First-principles data

SevenNet-l3i5 (machine-learned potential) gives Mg2Cd3ZnO6 (P2/m) (-1.5% uniaxial strain along [010], other dimensions held) a strain energy of 1.709 meV atom⁻¹ and a longitudinal stress in uniaxial tension (+) or compression (−) of -3.006 GPa.
RS-DDH predicts that monoclinic magnesium tungstate (-1.5% uniaxial strain along [010], other dimensions held) has a computed band-gap energy of 5.51 eV. Experiment gives unstrained MgWO4 (wolframite, P2/c) a band gap of 4.06 eV (direct, optical absorption).
PBEsol predicts that NiPd3InSb (P3m1) has an atomic volume of 15.9 Å³ per atom.
optPBE-vdW predicts that FrRb2TaTe4 (P-42m) (P222 order with 67% unlike pairs) (remark: doubtful: it includes the strain energy of another functional's geometry) has an energy relative to the I-42m ordering of 6.953 meV atom⁻¹.
optB86b-vdW gives MnVSe3 (P21/m) an electronic DOS in a window of about ±0.2 eV centered on the Fermi energy of 0.639 states/eV per atom and a largest single-site spin moment (m_max) of 3.327 μB.
HSEsol predicts that Pt2CoNiGe2 (P-4m2) has an electronic DOS in a window of about ±0.2 eV centered on the Fermi energy of 0.262 states/eV per atom.
SevenNet-l3i5 (machine-learned potential) gives RuRh2Al3 (P-3m1) a softest optical mode frequency at q = 0 (negative if unstable) of 156.6 cm^-1.
PBEsol gives PbCd3Se2S2 (P1) (P1 order with 50% unlike pairs) a total energy with respect to the Cm configuration with 64% unlike-atom pairs of 12.04 meV atom⁻¹.
r2SCAN gives MgAg2GeTe4 (Ama2) an energy relative to the I-42m ordering of -4.721 meV atom⁻¹.
PET-OMAD-S+D3(BJ) (machine-learned potential) predicts that orthorhombic barium disilicide has an atomic volume of 26.3 Å³ per atom. Experiment gives it a volume of 29.03 Å³/atom (diffraction).
MACE-MPA-0 (machine-learned potential) predicts that IrCr2AsO8 (Cmmm) has a VRH shear modulus G of 89.97 GPa, an E_Hill of 236.0 GPa, a Poisson's ratio νH in the Hill approximation of 0.311, a vL (polycrystal) of 7.033 km/s, a S-wave velocity of the polycrystalline material of 3.680 km/s and an elastic Debye temperature θD of 561.5 K.
PBEsol gives Mn2NiIn3 (P4/mmm) (+3% biaxial strain in the (110) plane) a total magnetic moment per atom of 1.04 μB per atom.
PBEsol gives PbGe9 (I-4m2) (+1% biaxial strain in the (100) plane) an atomic volume of 24.7 Å³ per atom.
MACE-MPA-0 (machine-learned potential) predicts that LuTiZr6 (P-6m2) has a softest optical mode frequency at q = 0 (negative if unstable) of 58.21 cm^-1.
HSE06 gives Hf6SnSi (Pm-3) (on the lattice of Hf6WSi) a Poisson's ratio νH in the Hill approximation of 0.324, a vL (polycrystal) of 3.973 km/s, a S-wave velocity of the polycrystalline material of 2.028 km/s and an elastic Debye temperature θD of 248.0 K.
r2SCAN predicts that AuS2Cl (C2221) (-1% uniaxial strain along [100]) (remark: doubtful: the k-points may have missed a band edge, or a crossing of bands) has a computed band-gap energy of 1.23 eV.